Calculated properties

thortveitite-type Mg2As2O7 was studied in DFT-PBE, where its cell parameter a equals 6.647 Å, its lattice parameter b equals 8.656 Å and its cell length c equals 4.830 Å. In experiments on it, a = 6.567, b = 8.524, c = 4.739 Å (X-ray diffraction, on the paper's own axes).
Within PBE+D3(BJ), Nb replacing W (Nb_W) in TaWSSe3 (#156) (25% Nb doping) is found to have a cell parameter a of 3.342 Å, a cell length c of 12.48 Å, an average of the 6 shortest interatomic distances from the doping site of 2.526 Å and a change in cell volume per atom of 0.823 %.
Ga replacing vanadium (Ga_V) in WVS4 (tungsten vanadium sulfide) (#187) (1/4 substitution) was studied in PBE+D3(BJ), where its cell parameter a equals 3.175 Å, its cell length c equals 11.89 Å, its average of the 6 shortest interatomic distances from the doping site equals 2.438 Å and its change in cell volume per atom equals 2.283 %.
Within DFT-PBE, Ba2SnNbO6 (barium tin niobium oxide) (#123) is found to have a cell parameter a of 4.200 Å, a cell length c of 8.474 Å, a calculated density of 6.468 g/cc, an avg. NN distance rNN of 2.235 Å and a mean bond length at the Nb site for 6-fold coordination of 2.056 Å.
Cu2Sb (P4/nmm) was studied in DFT-r2SCAN, where its cell parameter a equals 4.001 Å and its cell length c equals 6.055 Å. Experiment gives it a = 4, c = 6.092 Å (tetragonal).
Within DFT-PBE, ordered In0.2Ga0.4Al0.4Sb (#160) is found to have a cell parameter a of 4.459 Å, a cell length c of 54.57 Å, a calculated density of 4.863 g/cc, an avg. NN distance rNN of 2.706 Å and a minimum nearest-neighbour distance of 2.686 Å.
B replacing C (B_C) (next to 6 Ti) in WTi3C4 (tungsten titanium carbide) (#166) (6.25% B doping) was studied in DFT-PBE, where its cell parameter a equals 3.071 Å, its cell length c equals 30.25 Å, its average of the 6 shortest interatomic distances from the doping site equals 2.201 Å and its change in cell volume per atom equals 0.657 %.
Within PBE+D3(BJ), TaS2 (tantalum sulfide) (#166) is found to have a cell parameter a of 3.328 Å, a cell length c of 35.19 Å, a calculated density of 7.235 g/cc, an avg. NN distance rNN of 2.466 Å and a mean layer spacing of 5.864 Å. Measurements on it find a = 3.335, c = 35.85 Å (6R). Measurements on TaS2 (hexagonal) find a density of 6.86 g/cm³ (298 K).
Cd replacing Al (Cd_Al) (site 2 of 6) in Al3PAs2 (#8) (1/18 substitution) was studied in DFT-r2SCAN, where its cell parameter a equals 17.37 Å, its lattice parameter b equals 3.977 Å, its cell length c equals 7.950 Å, its average of the 4 shortest interatomic distances from the doping site equals 2.575 Å and its change in cell volume per atom equals 1.150 %.
BaSnS2 (barium tin sulfide) (#14) was studied in DFT-PBEsol, where its cell parameter a equals 6.046 Å, its lattice parameter b equals 12.04 Å, its cell length c equals 6.196 Å, its calculated density equals 4.749 g/cc, its avg. NN distance rNN equals 2.693 Å and its angle β between the conventional lattice vectors a and c equals 96.82 deg. In experiments on it, a = 6.092, b = 12.162, c = 6.246 Å (monoclinic, P21/c setting, powder XRD, on the paper's own axes) and the density is 4.6298 g/cm³ (monoclinic, from X-ray cell).
Within DFT-PBEsol, Ba replacing Sr (Ba_Sr) in SrNb3O6 (strontium niobium oxide) (#160) (1/7 substitution) is found to have a cell parameter a of 12.02 Å, a cell length c of 2.828 Å, an average of the 8 shortest interatomic distances from the doping site of 2.675 Å and a change in cell volume per atom of 0.373 %.
CsInO2 (cesium indium oxide) (#194) was studied in DFT-PBEsol, where its cell parameter a equals 3.416 Å and its cell length c equals 13.22 Å.
Within DFT-PBEsol, In replacing Mn (In_Mn) (site 3 of 3) in Cd2Mn3Te5 (cadmium manganese telluride) (#8) (1/9 substitution) (remark: not the ground state) is found to have a cell parameter a of 7.828 Å, a lattice parameter b of 4.518 Å, a cell length c of 18.38 Å, an average of the 4 shortest interatomic distances from the doping site of 2.887 Å and a change in cell volume per atom of 0.793 %.
Within DFT-PBE, GaAl2P3 (gallium aluminum phosphide) (#1) is found to have a cell parameter a of 3.888 Å, a lattice parameter b of 6.389 Å and a cell length c of 10.28 Å.
Within r²SCAN+D3(BJ), GaSe (P-6m2) is found to have a cell parameter a of 3.755 Å and a cell length c of 16.05 Å. Experimentally, GaSe (P-6m2) has a = 3.755 Å (ε).
W replacing Nb (W_Nb) in ordered Ta0.5Nb0.5Co2 (#216) (1/4 substitution) was studied in DFT-PBEsol, where its cell parameter a equals 6.626 Å, its average of the 16 shortest interatomic distances from the doping site equals 2.758 Å and its change in cell volume per atom equals -0.567 %.
Within DFT-PBE, Cu replacing Mg (Cu_Mg) in wurtzite MgTe (1/18 substitution) is found to have a cell parameter a of 4.581 Å, a cell length c of 7.483 Å, an average of the 4 shortest interatomic distances from the doping site of 2.642 Å and a change in cell volume per atom of -1.343 %.
In2Te5 (Cmc21) was studied in PBE+D3(BJ), where its cell parameter a equals 4.320 Å, its lattice parameter b equals 16.29 Å, its cell length c equals 13.32 Å, its calculated density equals 6.148 g/cc, its avg. NN distance rNN equals 2.830 Å and its mean layer spacing equals 6.660 Å.
wurtzite Si0.5Ge0.5 (#186) was studied in DFT-PBE, where its cell parameter a equals 3.941 Å, its cell length c equals 6.508 Å, its calculated density equals 3.820 g/cc, its avg. NN distance rNN equals 2.418 Å and its closest contact distance among atoms other than hydrogen equals 2.418 Å.
Within DFT-PBE, ordered Ti0.5Zr0.5O2 (#119) is found to have a cell parameter a of 3.917 Å, a cell length c of 10.25 Å, a calculated density of 4.289 g/cc, an avg. NN distance rNN of 1.997 Å and a mean bond length at the Zr site for 6-fold coordination of 2.090 Å. In experiments on Ti0.5Zr0.5O2 (orthorhombic, Pbcn), the density is 5.15 g/cm³ (theoretical density from unit cell).
Ba2WReO6 (barium tungsten rhenium oxide) (#225) was studied in DFT-PBEsol, where its cell parameter a equals 8.031 Å.
ordered InSe0.5S0.5 (#164) was studied in PBE+D3(BJ), where its cell parameter a equals 3.956 Å and its cell length c equals 16.46 Å.
Within DFT-PBE, TaSiC2 (#156) is found to have a cell parameter a of 3.218 Å and a cell length c of 16.59 Å.
Within DFT-PBE, Cu3Sn (Pmmn) is found to have a cell parameter a of 4.341 Å, a lattice parameter b of 5.550 Å, a cell length c of 4.870 Å, a calculated density of 8.757 g/cc, an avg. NN distance rNN of 2.649 Å and a minimum nearest-neighbour distance of 2.617 Å. Experiment gives it a = 4.32, b = 5.49, c = 4.74 Å (diffraction, on the paper's own axes) and a density of 8.9 g/cm³ (orthorhombic Cu3Ti type).